{"formula": "tetragonal CdSbAlS₄", "sg": "I-4, No. 82", "case": "P = 3 GPa", "xc": "DFT (PBEsol)", "remark": "doubtful: the gap is so narrow that the bands may be crossed or inverted", "calculated bandgap [eV]": 0.09}
{"formula": "trigonal Sn₇Ge₃Pb₂", "sg": "P3m1, No. 156", "xc": "MACE-MPA-0 (machine-learned potential)", "mean atomic volume [Å³ per atom]": 33.6}
{"formula": "zinc-blende InSb", "sg": "F-43m", "case": "+1% biaxial strain in the (111) plane", "xc": "DFT (PBE)", "remark": "without LO-TO splitting", "ω_max(Γ) [cm-1]": 164, "experiment": "unstrained InSb (zincblende, F-43m): highest zone-centre phonon 179.6 cm⁻¹ (300 K, polarized micro-Raman)"}
{"formula": "tetragonal Ba₄PbSn₅O₁₅", "sg": "P4/mmm, No. 123", "xc": "DFT-LDA", "mean atomic volume [Å³ per atom]": 13.6}